* LiCdCoF₆ (P3̄1c), FM: LDA+U calculated energy band gap 0.00 eV
* GaAlN₂ (Cm), under biaxial strain of -3.6% in the (100) plane: HSE06@PBE calculated energy band gap 4.30 eV
* WMoS₄ (P3̄m1), under biaxial strain of -2% in the (0001) plane: GFN1-xTB (tight binding) (remark: doubtful: it relaxed to a cell whose proportions differ from the given one's by over 8%) calculated energy band gap 1.04 eV; vs measured: unstrained WMoS4 (alloy, P63/mmc): band gap 1.4 eV (photoluminescence at ambient conditions)
* Hf3Co2Si3 (Cmcm): r²SCAN calculated energy band gap 0.00 eV
* FeCoPdNi (Pmmm), +1.5% strain applied along the [010] axis: r²SCAN calculated energy band gap 0.00 eV
* MgSnO₂ (Imma), +1% strain applied along the [010] axis: HSE06@PBE calculated energy band gap 2.38 eV
* InAl₃O₆ (R3), under biaxial strain of +2.4% in the (0001) plane, other dimensions fixed: HSE06@PBE calculated energy band gap 4.97 eV
* CaPdF6 (R-3): HSE06 calculated energy band gap 4.25 eV
* HfO₂ (Pca2₁): PW91 calculated energy band gap 4.49 eV; vs measured: HfO2 (phase not stated): band gap 6.0 eV (gate oxide)
* HfZrTi₂O₈ (I4̄), under biaxial strain of +1.5% in the (001) plane: PBE0 calculated energy band gap 5.40 eV
* WSeTe (P63mc), +1.5% biaxial strain in the (0001) plane: r2SCAN+D3(BJ) calculated energy band gap 0.87 eV
* Si₂GeSn (P3m1), -1.6% strain applied along the [112̄0] axis: PBEsol calculated energy band gap 0.00 eV
* Hf₂PbSi (Pmn2₁): PBE calculated energy band gap 0.00 eV
* WCrO₆, two-dimensional (2D) nanosheet: PBEsol calculated energy band gap 0.88 eV
* GaAlO₃ (Cm): PBE calculated energy band gap 2.99 eV; vs measured: GaAlO3 (alloy, R-3c): band gap 6.45 eV (film, XPS energy-loss onset)
* HfTi3O8 (Cmmm), -0.75% uniaxial strain along [010]: HSEsol calculated energy band gap 3.41 eV